Calculated properties

Rh6AlSi4 (P-6m2, hexagonal) by hybrid DFT (HSE06) → V/N 14 A^3/atom
TiP-type ZrAs (P63/mmc) by hybrid DFT (HSE06) → V/N 20 A^3/atom; vs observed: volume 20.16 Å³/atom (diffraction)